Computed values

Within GGA-PBE, W2MoTaN4 (space group P3m1, trigonal) is found to have a cell volume per atom of 10.4 A^3/atom.

Within r2SCAN meta-GGA, RuFe2Ni (space group P4/mmm, tetragonal) is found to have a magnetic moment per atom of 2.08 μ_B/atom.

the Ta3CN2(0 1 0) surface (space group Cm, monoclinic) (slab thickness = 7.4 Å) was studied in r2SCAN meta-GGA, where its WF equals 4.55 eV.

Within PW91, antimony on the germanium site (Sb_Ge) (site 2 of 3) in germania (GeO2) (space group C2, monoclinic) (site fraction 1/8) is found to have a net magnetic moment of the simulation cell (spin only) of 1 Bohr magnetons and a highest spin magnetic moment among all atomic sites of 0.186 Bohr magnetons.

Within GGA-PBE, the Pt2SeTe3(0 1 0) surface (space group Cm, monoclinic) (slab thickness = 8.0 Å) is found to have a WF of 4.86 eV.

ZnGePAs (space group R3m) was studied in PET-OMat-S (machine-learned potential), where its Hill-averaged shear modulus G_H equals 22.97 GPa, its Young's modulus (Voigt–Reuss–Hill average) equals 61.05 GPa, its C11 equals 91.18 GPa, its C12 equals 57.82 GPa, its C13 equals 31.79 GPa and its C33 equals 110.9 GPa.

gamma-indium monoselenide (space group R3m, rhombohedral) was studied in TPSS (remark: doubtful: it includes the strain energy of another functional's geometry), where its enthalpy of formation equals -0.50 eV atom⁻¹. When it is measured, the formation enthalpy is -118 kJ/mol (at 298 K).

A neutral oxygen vacancy (V_O) (site 1 of 6) in GaAl3O6 (space group Cm, monoclinic) (cell size N_atoms = 30) was studied in GGA-PBEsol, where its average outward displacement of the defect's nearest neighbors equals -0.045 angstrom and its largest host-atom relaxation distance equals 0.217 angstrom.

Within DFT-LDA, the (0 1 0) facet of cadmium antimonide (CdSb) (space group Pbca, orthorhombic) (slab thickness = 12.2 Å) is found to have a mean NN distance of 2.762 angstrom, a vertical distance between the film's topmost and bottommost nuclei of 10.13 angstrom and a shortest interatomic distance d_min of 2.730 angstrom.

Within GGA-PBEsol, Si6CN7 (space group Pm) (middle pair) is found to have a pair interaction energy (negative = attractive) of 0.021 eV.

Within HSE06@PBE, a neutral selenium vacancy (V_Se) in Zn2SSe (space group R3m, rhombohedral) (cell size N_atoms = 28) is found to have a computed largest gap near E_F of 2.950 eV and a computed highest occupied to lowest unoccupied eigenvalue gap of 2.950 eV.

Within PET-OMAD-S (machine-learned potential), the (0 0 1) facet of titanium mononitride (TiN) (slab thickness = 4.2 Å) is found to have a surface energy per unit area of 1.42 J m⁻².